Simulation summary

In experiments on unstrained Sn (Fd-3m), the volume is 34.19 Å³/atom (diffraction). According to DFT (PBEsol), alpha-tin (under biaxial strain of +0.5% in the (001) plane) has a volume of 34.9 Å³ per atom.

According to DFT (PBE), trigonal Al₆NP₃Sb₂ (No. 156) (under 6 GPa pressure) has a volume of 20.2 Å³ per atom.

At the vdW-DF-cx level, monoclinic ZrTa₂Nb₃N₆ (No. 8) (remark: doubtful: it includes the strain energy of another functional's geometry) shows a ΔHf of -1.67 eV atom⁻¹.

According to PW91, hexagonal Mn₆InSb (No. 187) (antiferromagnetic order between adjacent (0001) planes) has a density of states within about 0.2 eV of the Fermi energy of 0.676 states/eV per atom, a spin polarisation of the electronic states near the Fermi level of -23.25 % and a highest spin moment of any atom of 2.034 Bohr magnetons.

According to rigid-ion Morse (force field), orthorhombic ordered Mg₀.₂₅Zn₀.₇₅O (No. 38) (-3.6% uniaxial strain parallel to [010]) has an elastic strain energy of 5.202 meV per atom and a uniaxial normal stress (compression negative) of -4.109 GPa.

At the DFT (PBEsol) level, rhombohedral BiRuAl₂O₆ (No. 146) (under 5 GPa pressure) shows a unit-cell edge length a of 5.157 Å, a lattice parameter c of 13.24 Å, a density of 7.512 g/cm^3 and an average nearest-neighbor distance of 1.924 Å.

At the r2SCAN meta-GGA level, CdZnSe2 (P3m1) shows a ΔHf of -0.77 eV atom⁻¹.

According to DFT (PBEsol), monoclinic ordered In₀.₇₅Ga₀.₂₅N (No. 6) (+1.2% [010]/[100] shear strain) (remark: without LO-TO splitting) has an ω_max(Γ) of 610 cm⁻¹.

At the PET-OMAD-S (machine-learned potential) level, InGa2Bi3 (P3m1) shows a K0 of 38 GPa.

At the DFT (PBEsol) level, a sheet of WSe2 shows a workfunction of 4.95 eV.

According to HSE03, orthorhombic YScAlN₃ (No. 44) has a theoretical energy band gap of 1.36 eV.

At the DFT (PBE) level, orthorhombic InGaAlAs₃ (No. 44) shows a Voigt–Reuss–Hill shear modulus of 33.94 GPa, an E_VRH of 85.26 GPa, a polycrystalline Poisson's ratio ν (Hill average) of 0.256, an empirically predicted hardness HV of 5.124 GPa and a longitudinal wave speed cL in a polycrystal of 4.677 km s⁻¹.